formula, symmetry, expt., functional, volume [Å³/atom]
SrGeO3, P-1, "SrGeO3 (C2/c): volume = 15.91 Å³/atom (293 K, diffraction)", DFT-r2SCAN, 15.1
ScTa₄C₄, "I4/m, no. 87", -, DFT-r2SCAN, 12.5